Simulation summary

formula & space group & functional & result & expt. \\
\hline
tetragonal Zr$_{6}$Rh$_{2}$Au & I4/mcm & r2SCAN & formation energy -0.54 eV atom⁻¹ & - \\
tetragonal BaRh$_{4}$Ge$_{4}$ & I4/m & r2SCAN & density ρ 8.21 g cm⁻³; decomposition energy (negative if stable) 105 meV per atom; crystal binding energy relative to isolated atoms 4.97 eV atom⁻¹; total DOS at the Fermi energy 0.35 per eV per atom & - \\
hexagonal CsCoCl$_{3}$ & P6$_{3}$/mmc & r2SCAN+rVV10 & volume 26.1 Å^3/atom & volume 27.09 Å³/atom (diffraction) \\
ZrTeS & P3m1 & r2SCAN+D4 & formation energy -1.43 eV atom⁻¹ & - \\
rhombohedral CsIrSe$_{2}$ & R$\bar{3}$m & r2SCAN & formation energy -0.72 eV atom⁻¹ & - \\
cubic SrHfO$_{3}$ & Pm$\bar{3}$m & HSE06 & calculated smallest direct band-gap energy E$_{g}$,dir 5.65 eV; density ρ 7.46 g cm⁻³; decomposition energy (negative if stable) 40 meV per atom & SrHfO3 (Pnma): band gap 6.1 eV (film, spectroscopic ellipsometry); SrHfO3 (perovskite): density 7.74 g/cm³ (from unit-cell volume) \\
Na5LiSbP & P-6m2 & r2SCAN & formation energy -0.55 eV atom⁻¹ & - \\
orthorhombic NiFe$_{2}$O$_{4}$ & Pmma & r2SCAN & calculated smallest direct band-gap energy E$_{g}$,dir 0.93 eV & - \\
orthorhombic RbBaBr$_{3}$ & Pnma & r2SCAN+rVV10 & calculated E$_{gap}$ 5.09 eV & - \\
double perovskite K$_{2}$LiScF$_{6}$ & - & an optimally tuned hybrid (PBE-based) & calculated smallest vertical gap minus fundamental gap at the optimally tuned hybrid level 0.00 eV; SR exact-exchange weight from optimal tuning 44.4 %; spread of the Wannier function used for tuning 0.67 Å² & - \\
Cs2TiBr6 & Fm-3m & r2SCAN+rVV10 & density ρ 4.39 g cm⁻³; decomposition energy (negative if stable) -82 meV per atom; crystal binding energy relative to isolated atoms 3.46 eV atom⁻¹ & - \\
triclinic Li$_{3}$AlS$_{3}$ & P1 & r2SCAN+rVV10 & formation energy -1.45 eV atom⁻¹ & - \\